{"compound": "tin monosulfide (SnS)", "space_group": "No. 36", "method": "r2SCAN+rVV10", "remark": "without LO-TO splitting", "ω_max(Γ) [cm-1]": 237}
{"compound": "Bi2InTaO7", "space_group": "No. 74", "method": "r²SCAN", "remark": "has imaginary modes; without LO-TO splitting", "ω_max(Γ) [cm-1]": 910}
{"compound": "AgCu2AsS4", "space_group": "No. 121", "method": "r²SCAN", "remark": "without LO-TO splitting", "ω_max(Γ) [cm-1]": 345}
{"compound": "andalusite (Al2SiO5)", "method": "r²SCAN", "remark": "without LO-TO splitting", "ω_max(Γ) [cm-1]": 1115}
{"compound": "mercury(II) cyanamide (HgCN2)", "space_group": "No. 14", "method": "r2SCAN+rVV10", "remark": "without LO-TO splitting", "ω_max(Γ) [cm-1]": 2101}
{"compound": "BaLaF5", "space_group": "No. 15", "method": "r²SCAN", "remark": "has imaginary modes; without LO-TO splitting", "ω_max(Γ) [cm-1]": 419}
{"compound": "HfTeO5", "space_group": "No. 15", "method": "r²SCAN", "remark": "without LO-TO splitting", "ω_max(Γ) [cm-1]": 894}
{"compound": "lithium tetrachloroaluminate (LiAlCl4)", "space_group": "No. 14", "method": "r²SCAN", "remark": "without LO-TO splitting", "ω_max(Γ) [cm-1]": 546, "measured": "LiAlCl4 (orthorhombic oP12, defect wurtz-stannite type, Pmn21): highest zone-centre phonon 523 cm⁻¹ (powder, FT-Raman)"}
{"compound": "Sr2LuBiO6", "space_group": "P21/c", "method": "r²SCAN", "remark": "without LO-TO splitting", "ω_max(Γ) [cm-1]": 668}
{"compound": "YGa6", "space_group": "No. 125", "method": "r²SCAN", "remark": "has imaginary modes; without LO-TO splitting", "ω_max(Γ) [cm-1]": 262}
{"compound": "Y3O3S", "space_group": "No. 148", "method": "r²SCAN", "remark": "without LO-TO splitting", "ω_max(Γ) [cm-1]": 513}
{"compound": "CoGa(BO3)2", "space_group": "No. 148", "method": "r2SCAN+U", "remark": "without LO-TO splitting", "ω_max(Γ) [cm-1]": 1272}
{"compound": "tin(II) thiocyanate (Sn(SCN)2)", "space_group": "No. 2", "method": "r2SCAN+rVV10", "remark": "without LO-TO splitting", "ω_max(Γ) [cm-1]": 2146}
{"compound": "strontium pyroborate (Sr2B2O5)", "space_group": "No. 2", "method": "r²SCAN", "remark": "without LO-TO splitting", "ω_max(Γ) [cm-1]": 1427}
{"compound": "SrAgRu2O8", "space_group": "C2/m", "method": "r²SCAN", "remark": "has imaginary modes; without LO-TO splitting", "ω_max(Γ) [cm-1]": 855}
{"compound": "SmAlO3", "space_group": "Pnma", "method": "r²SCAN", "remark": "without LO-TO splitting", "ω_max(Γ) [cm-1]": 760}